Calculated properties

crystal, space group, method, result, measured
rock-salt TiN, Fm-3m, revPBE+D3, lattice constant a 4.185 Å, a = 4.225 Å (NaCl type (B1))
spinel MnCr2S4, Fd-3m, PBE0, lattice constant a 10.149 Å, a = 10.07 Å (spinel)
cubic hafnium(IV) nitride, -, optB86b-vdW, lattice constant a 6.685 Å, a = 6.701 Å (diffraction)
calcium metagermanate perovskite, "Pnma, orthorhombic", B3LYP, lattice constant a 5.339 Å; b-axis lattice constant 7.503 Å; cell parameter along the c axis 5.299 Å, "a = 5.269, b = 7.445, c = 5.261 Å (diffraction, on the paper's own axes)"
LiCu3TiS4, "P-43m, cubic", PBE0, lattice constant a 5.517 Å, "a = 5.506 Å (single crystal, 293 K, single-crystal X-ray diffraction)"
C15 ZrV2, -, r2SCAN, lattice constant a 7.420 Å, a = 7.442 Å (C15)
AuTeI, "P21/c, monoclinic", LDA, lattice constant a 6.882 Å; b-axis lattice constant 7.593 Å; cell parameter along the c axis 7.297 Å; angle β between lattice vectors a and c 105.87 deg, "a = 7.313, b = 7.624, c = 7.255 Å (crystal structure determination, on the paper's own axes)"
cubic Laves phase HoIr2, -, r2SCAN, lattice constant a 7.507 Å, a = 7.503 Å (diffraction)
Cr5B3, I4/mcm, HSE06, lattice constant a 5.601 Å; cell parameter along the c axis 10.252 Å, "a = 5.46, c = 10.64 Å (diffraction)"
corundum-type Mg4Nb2O9, -, r2SCAN+rVV10, lattice constant a 5.147 Å; cell parameter along the c axis 13.964 Å, "a = 5.161, c = 14.028 Å (diffraction)"
CsCl-type thallium chloride, -, MS2, lattice constant a 3.812 Å, a = 3.84 Å
lawrencite (FeCl2), R-3m, rVV10, lattice constant a 3.540 Å; cell parameter along the c axis 17.418 Å, a = 3.579 Å (CdCl2 type)
C15 ZrFe2, -, HSE06, lattice constant a 7.230 Å, a = 7.07 Å (cubic)
La2ZrS5, "Pnma, orthorhombic", MS2, lattice constant a 11.480 Å; b-axis lattice constant 8.227 Å; cell parameter along the c axis 7.397 Å, "a = 11.478, b = 8.201, c = 7.38 Å (100 K, diffraction, on the paper's own axes)"
rutile SnO2, P42/mnm, MS2, lattice constant a 4.792 Å; cell parameter along the c axis 3.225 Å, "a = 4.72, c = 3.16 Å (rutile type)"
Ruddlesden-Popper Ba3Zr2S7, "P42/mnm, tetragonal", revPBE+D3, lattice constant a 7.060 Å; cell parameter along the c axis 25.124 Å, "a = 7.071, c = 25.418 Å (n=2 Ruddlesden-Popper, tetragonal, single crystal, 100 K, single-crystal X-ray diffraction)"
copper metaborate (CuB2O4), "I-42d, tetragonal", HSE06+D3, lattice constant a 11.427 Å; cell parameter along the c axis 5.594 Å, "a = 11.484, c = 5.62 Å (diffraction)"
A15 Nb3Al, Pm-3n, PBEsol, lattice constant a 5.142 Å, "a = 5.186 Å (Cr3Si type, annealed)"
dinickel phosphide (Ni2P), "P-62m, hexagonal", revPBE+D3, lattice constant a 5.782 Å; cell parameter along the c axis 3.285 Å, "a = 5.85, c = 3.37 Å (Fe2P type)"
Ba3InS4Cl, "I4/mcm, tetragonal", r2SCAN+D3, lattice constant a 8.343 Å; cell parameter along the c axis 14.433 Å, "a = 8.361, c = 14.381 Å (296 K, diffraction)"
PbVO2(SeO3)F, "Pbca, orthorhombic", PBE+U, lattice constant a 8.336 Å; b-axis lattice constant 13.226 Å; cell parameter along the c axis 10.023 Å, "a = 8.147, b = 13.026, c = 9.812 Å (293 K, diffraction, on the paper's own axes)"
α-lithium nitride, -, HSEsol, lattice constant a 3.576 Å; cell parameter along the c axis 3.825 Å, "a = 3.665, c = 3.889 Å"
palmierite-type strontium phosphate, -, r2SCAN, lattice constant a 5.388 Å; cell parameter along the c axis 19.819 Å, "a = 5.389, c = 19.79 Å (rhombohedral, hexagonal axes)"
face-centered cubic palladium, -, r2SCAN, lattice constant a 3.915 Å, a = 3.89 Å (cubic)